{"formula": "trigonal Nb3TeCl7", "sg": "P3m1, No. 156", "xc": "HSE06+D3(BJ)", "calculated Eg (direct) [eV]": 1.609}
{"formula": "hexagonal CdKCO3F", "sg": "P-6m2, No. 187", "case": "3 GPa", "xc": "HSE06@PBE", "calculated Eg (direct) [eV]": 3.975, "experiment": "CdKCO3F (P-6m2) at ambient pressure: optical gap = 5.46 eV (powder, UV-vis diffuse reflectance)"}
{"formula": "tetragonal GaBa2O3Br", "sg": "P4/nmm, No. 129", "case": "6 GPa", "xc": "HSE06", "calculated Eg (direct) [eV]": 3.803}
{"formula": "Cs2TlBr3", "sg": "Immm", "xc": "PBEsol", "calculated Eg (direct) [eV]": 3.682}
{"formula": "tetragonal zircon BVO", "case": "(001)-plane biaxial strain: -1.2%", "xc": "mBJ+SOC", "calculated Eg (direct) [eV]": 2.735}
{"formula": "rutile stannic oxide", "case": "+0.8% uniaxial deformation along [110]", "xc": "HISS", "calculated Eg (direct) [eV]": 4.336, "E(ε) − E(0) [meV/atom]": 0.867, "uniaxial tensile stress (negative in compression) [GPa]": 3.161, "experiment": "unstrained SnO2 (tetragonal, P42/mnm): band gap = 3.6 eV"}
{"formula": "monoclinic ordered PbHg0.5Zn0.5Se2", "sg": "Pm, No. 6", "xc": "B1WC", "calculated Eg (direct) [eV]": 2.092}
{"formula": "Ag2ZnSiSSe3", "sg": "Cm", "xc": "M06", "calculated Eg (direct) [eV]": 2.174}